DFT results

We ran DFT (PBEsol) on monoclinic Cu3Sc2YO6 in C2/m (remark: doubtful: it relaxed to a cell whose proportions differ from the given one's by over 8%) and found that its average volume per atom is 13.3 Å³/atom.
In experiments on GdVO4 (zircon, I41/amd), the density is 5.48 g/cm³ (single crystal). We ran DFT (PBEsol) on scheelite-type gadolinium vanadate and found that its crystal density is 6.290 g cm⁻³, its average nearest-neighbor distance is 1.831 Å, its lattice parameter a is 5.045 Å, its c lattice constant is 11.29 Å and its average of the 8 shortest interatomic distances from the Gd site is 2.385 Å.
When Mg4STe3 in Cm is calculated with PBE0, the calculated band gap is 3.44 eV.
We ran DFT-LDA on rhombohedral CdPdMgBa in R3m and found that its average volume per atom is 26.3 Å³/atom.
When tetragonal MgInZr2 in P4/mmm is calculated with HSE06 hybrid DFT, the calculated band gap is 0.00 eV.
We ran r2SCAN meta-GGA on monoclinic WZrO4 in Pc and found that its crystal density is 8.492 g cm⁻³, its average nearest-neighbor distance is 2.045 Å, its lattice parameter a is 5.046 Å, its cell parameter along the b axis is 5.043 Å, its c lattice constant is 5.331 Å and its ∠(a, c) of the conventional cell is 102.2 deg.
We ran MACE-MPA-0 (machine-learned potential) on tetragonal ZnTiSc2C in P4/mmm and found that its elastic constant C44 is 57.82 GPa, its ν_H is 0.232, its longitudinal wave velocity of the polycrystalline aggregate is 6.373 km s⁻¹, its transverse wave speed c_T in a polycrystalline solid is 3.764 km s⁻¹ and its Debye temperature from elastic constants is 485.2 K.
Experiment gives BaZrO3 (Pm-3m) a volume of 14.73 Å³/atom (diffraction). We ran r2SCAN+SOC on tetragonal barium zirconate in I4/mcm and found that its average volume per atom is 14.9 Å³/atom.
When monoclinic CH5NO2 in Pc (at 4 GPa) is calculated with DFT-LDA, the average volume per atom is 6.8 Å³/atom.
When rhombohedral Cd2Ir3Zr2 in R-3m is calculated with r2SCAN meta-GGA, the average volume per atom is 18.9 Å³/atom.
When Hf4SnPbAs6 in I-42m is calculated with r2SCAN meta-GGA, the density of electronic states g(E) within roughly 0.4 eV on either side of the Fermi level is 0.386 states/eV per atom, the G_Hill is 43.76 GPa, the E_Hill is 115.7 GPa, the elastic constant C11 is 244.3 GPa, the elastic constant C12 is 28.53 GPa and the elastic constant C13 is 58.07 GPa.
When trigonal Zn2MgSeTe2 in P3m1 (+1.2% uniaxial strain along [0001]) is calculated with r2SCAN meta-GGA, the strain energy E_s is 0.925 meV/atom and the σ_uniaxial (tensile > 0) is 0.922 GPa.
We ran DFT (PBEsol) on NbRhNi in I4mm and found that its density of electronic states g(E) within roughly 0.2 eV on either side of the Fermi level is 0.534 states/eV per atom, its mean Fermi velocity ⟨v_F⟩ is 3.555 10⁵ m/s, its elastic constant C11 is 256.5 GPa, its elastic constant C12 is 267.6 GPa, its elastic constant C13 is 172.4 GPa and its elastic constant C33 is 377.1 GPa.
When monoclinic SnMgCu2SSe3 in Cm is calculated with r2SCAN+rVV10, the average volume per atom is 22.8 Å³/atom.
When PCl3 in P63 is calculated with DFT-LDA, the min. optical phonon freq. at Γ (imag. as negative) is 59.59 cm⁻¹.
When tetragonal NiCuYGe2 in I-4m2 is calculated with HSE06 hybrid DFT, the calculated band gap is 0.00 eV.